First-principles data

Task: estimate the HSE06 result for S substituting for Se (site 1 of 3) in MgCu2SiSe4 (Pmn21) (1 in 16).
Answer: computed widest gap in the density of states around EF 2.165 eV and computed HOMO-LUMO gap 2.165 eV

Task: estimate the HSE06 result for monoclinic LaO₂ (C2/m).
Answer: computed widest gap in the density of states around EF 5.186 eV and computed HOMO-LUMO gap 5.186 eV

Task: estimate the r²SCAN result for a Sn-on-Ge substitution (site 6 of 7) in monoclinic Ge₇S₂Se₂Te₃ (Cm) (1 of 28 replaced).
Answer: computed widest gap in the density of states around EF 0.434 eV and computed HOMO-LUMO gap 0.434 eV

Task: estimate the r²SCAN0 result for cinnabar (mercury(II) sulfide) (P3₂21).
Answer: computed widest gap in the density of states around EF 3.203 eV and computed HOMO-LUMO gap 3.203 eV
In the lab, it shows a band gap of 2.0 eV.

Q: What does DSH give for tetragonal Al₅GaAs₆ (P4̄m2)?
A: The computed widest gap in the density of states around EF is 2.184 eV and the computed HOMO-LUMO gap is 2.184 eV.

Q: What does HSE06 give for a neutral O vacancy (site 2 of 3) in orthorhombic GeSi₄O₁₀ (F222) (supercell size: 30 atoms)?
A: The computed widest gap in the density of states around EF is 6.299 eV and the computed HOMO-LUMO gap is 6.299 eV.

Q: What does r²SCAN give for a Si-on-Ge substitution in tetragonal GeSe₂ (germanium(IV) selenide) (I4̄2d) (1 of 16 replaced)?
A: The computed widest gap in the density of states around EF is 1.990 eV and the computed HOMO-LUMO gap is 1.990 eV.
Experiment gives undoped GeSe2 (amorphous) an optical gap of 2.2 eV (optical absorption).

Q: What does HSE06 give for a neutral Sn vacancy in tetragonal SnZn₂SiN₄ (I4̄) (supercell size: 40 atoms)?
A: The computed widest gap in the density of states around EF is 1.790 eV, the computed HOMO-LUMO gap is 1.790 eV, the total spin moment ms of the cell is 4 μ_B and the maximum atom-resolved spin moment is 0.577 μ_B.

Task: estimate the MS1 result for an In-on-Al substitution in trigonal Al₂Mg₂Se₅ (P3̄m1) (1 of 8 replaced).
Answer: computed widest gap in the density of states around EF 1.579 eV and computed HOMO-LUMO gap 1.579 eV

Q: What does r²SCAN+D3(BJ) give for a neutral Hf vacancy in Hf2PtS6 (P-3m1) (36-atom cell) (remark: doubtful: the moment doesn't fit the electron count, so bands are partly filled on this k-mesh)?
A: The computed widest gap in the density of states around EF is 0.323 eV and the computed HOMO-LUMO gap is 0.000 eV.

Q: What does r²SCAN give for a sheet of CuV2F12?
A: The computed widest gap in the density of states around EF is 1.233 eV and the computed HOMO-LUMO gap is 1.233 eV.

Q: What does PBE0@PBE give for a neutral Al-on-Ga antisite in InGaAlN3 (P3m1) (24-atom cell)?
A: The computed widest gap in the density of states around EF is 2.686 eV and the computed HOMO-LUMO gap is 2.686 eV.